DFT results

hexagonal Hf3AlB8 in P6/mmm, hexagonal; DFT (r2SCAN); average volume per atom 9.6 Å³/atom
Ta31Bi in Fm-3m, no spin; DFT (r2SCAN); average volume per atom 18.2 Å³/atom
tetragonal Pr2CoAl4Si2 in I4/mmm, tetragonal; DFT (r2SCAN); average volume per atom 19.2 Å³/atom
Sr2CdAs2 in Cmc21; optB86b-vdW; average volume per atom 28.4 Å³/atom; vs experiment: volume 28.52 Å³/atom (150 K, diffraction)
orthorhombic Y3Ni2Zn9 in Immm, orthorhombic; DFT (r2SCAN); average volume per atom 16.8 Å³/atom
BiMg2O2(AsO4) in Cmcm; DFT (r2SCAN); average volume per atom 13.1 Å³/atom
rhombohedral Ca3Al2O6 in R-3, rhombohedral; DFT (r2SCAN); average volume per atom 13.6 Å³/atom; vs experiment: Ca3Al2O6 (Pm-3m): volume 13.43 Å³/atom (diffraction)
cubic U3Pt3Sb4 in I-43d, cubic; DFT (r2SCAN); average volume per atom 23.4 Å³/atom
pyrochlore Tm2Ti2O7; DFT (r2SCAN); average volume per atom 11.3 Å³/atom
Cu2GeTe3 in Imm2; DFT (LDA); average volume per atom 25.4 Å³/atom
tetragonal CuZn2AlSe4 in I-42m, tetragonal; hybrid DFT (HSE06); average volume per atom 22.6 Å³/atom
orthorhombic TmCoC2 in Amm2, orthorhombic; DFT (r2SCAN); average volume per atom 11.4 Å³/atom
rhombohedral Bi8Cd16Sb7AsO48 in R3, rhombohedral; r2SCANh; average volume per atom 13.6 Å³/atom
Hg3TeSe2 in Imm2; DFT (r2SCAN); average volume per atom 31.4 Å³/atom
triclinic RhB12S11O54 in P1, triclinic; r2SCAN+rVV10; average volume per atom 10.6 Å³/atom
trigonal NiTi5Nb18O36 in P3, trigonal; r2SCAN+U; average volume per atom 13.1 Å³/atom
La3Lu2Ga3O12 in Ia-3d; DFT (r2SCAN); average volume per atom 13.9 Å³/atom
monoclinic Zr2TaTe6 in C2/m, monoclinic; r2SCAN+D4; average volume per atom 30.1 Å³/atom
hexagonal BaMg2In6O12 in P-6, hexagonal; hybrid DFT (HSE06); average volume per atom 12.4 Å³/atom
triclinic Ba3Sb2O6 in P-1, triclinic; DFT (r2SCAN); average volume per atom 20.4 Å³/atom; vs experiment: volume 20.26 Å³/atom (diffraction)
tetragonal Fe5Al6 in I4/mmm, tetragonal; DFT (r2SCAN); average volume per atom 12.3 Å³/atom
tetragonal MnNi4 in I4/m, tetragonal; revTPSS; average volume per atom 10.8 Å³/atom
cubic Fe2AlGe in Fm-3m, cubic; DFT (r2SCAN); average volume per atom 11.7 Å³/atom
tetragonal Y2Ge2O7; DFT (r2SCAN); average volume per atom 13.1 Å³/atom; vs experiment: volume 13.01 Å³/atom (295 K, diffraction)